First-principles data

Q: What does DFT-HSE06 give for trigonal HgS (space group P3m1, #156)?
A: The calculated smallest direct gap is 0.411 eV and the hole mass (harmonic mean over directions) is 0.119 m_e.
In experiments on HgS (hexagonal, P3121), the band gap is 2.0 eV (300 K).

Task: estimate the GW (G₀W₀@r2SCAN) result for AgCdHgBSe4 (space group I-4) (+2% uniaxial strain along [100]).
Answer: calculated band gap 0.73 eV

Task: estimate the DFT-r2SCAN result for triclinic HPS₅Zn₂ (space group P1̄, #2).
Answer: volume 20.5 Å³ per atom

Task: estimate the DFT-r2SCAN result for MoRu3 (space group Pmm2) (+1% uniaxial strain along [010]).
Answer: volume 14.1 Å³ per atom

Task: estimate the DFT-r2SCAN result for hexagonal La₃NiRu₂Sn₃ (space group P6̄2m, #189).
Answer: volume 22.5 Å³ per atom

Q: What does DFT-PBEsol give for NbCo3B2 (space group P6/mmm)?
A: The bulk modulus is 296 GPa.

Task: estimate the DFT-HSE06 result for orthorhombic FeSc₂Ta (space group Imm2, #44).
Answer: transverse speed of sound in a polycrystal 3.293 km/s and elastic Debye temperature 413.2 K

Q: What does DFT-PBEsol give for MgPdPtGe2 (space group I-4m2)?
A: The lowest optical phonon at the zone centre (negative if imaginary) is 23.85 cm⁻¹.

Q: What does DFT-HSE06 give for orthorhombic ordered Sr₀.₅Ca₀.₅Sc₂O₄ (space group Amm2, #38)?
A: The calculated smallest direct gap is 4.599 eV.

Q: What does SevenNet-0 (machine-learned potential) give for Heusler MnCo2Si (space group Fm-3m)?
A: The longitudinal speed of sound in a polycrystal is 5.859 km/s, the transverse speed of sound in a polycrystal is 2.409 km/s and the elastic Debye temperature is 363.2 K.
Experimentally, it has a Debye temperature of 520 K (calorimetric, low-temperature specific heat).

Q: What does DFT-r2SCAN give for monoclinic Fe₂Mn₆Pd (space group C2/m, #12) (+1.6% biaxial strain in the (001) plane, other dimensions held) (remark: not the ground state; doubtful)?
A: The calculated band gap is 0.00 eV.

Q: What does HSE06+D3 give for triclinic C₄H₈N₃O₄P (space group P1, #1)?
A: The volume is 9.5 Å³ per atom.
Experimentally, it has a volume of 9.61 Å³/atom (293 K, diffraction).